First-principles data

compound, space group, system, method, result, measured
Cu2UCl6, P-62m, -, r2SCAN+rVV10, energy of formation -1.41 eV per atom, -
Cd2Pt2O7, #227, compare: mixture, PBEsol, volume in PBEsol 11.66 Å³ per atom; formation energy in PBEsol -0.795 eV per atom, -
Cs2KYI6, #225, -, HSE06, computed band gap 4.33 eV, -
YRh2Ga2, I4/mmm, -, r2SCAN, density 8.18 g/cm³; cohesive energy 5.02 eV/atom; states at Fermi level 0.43 per eV per atom, -
Li3In, #225, -, derived from the RPA on formation and cohesion (on PBEsol's orbitals), formation energy per Li atom by the RPA -0.32 eV, -
Cu2Sb-type MnZnSb, -, -, r2SCAN+rVV10, net moment 1.17 μB per atom, -
RbLiSb2O6, #148, -, r2SCAN+rVV10, energy of formation -1.83 eV per atom, -
alpha-NaMnO2, C2/m, -, r2SCAN+rVV10, volume 10.6 Å³ per atom, volume 10.70 Å³/atom (diffraction)
Hg4I7Br, #25, -, HSE06, computed least direct gap 2.01 eV, -
α-sodium metaaluminate, #166, -, HSE06, computed least direct gap 6.86 eV, -
Zr3Nb11C4, #99, -, r2SCAN, computed band gap 0.00 eV, -
Cs2HgRhF6, #225, -, r2SCAN, shear modulus 17 GPa; Young's modulus 45 GPa, -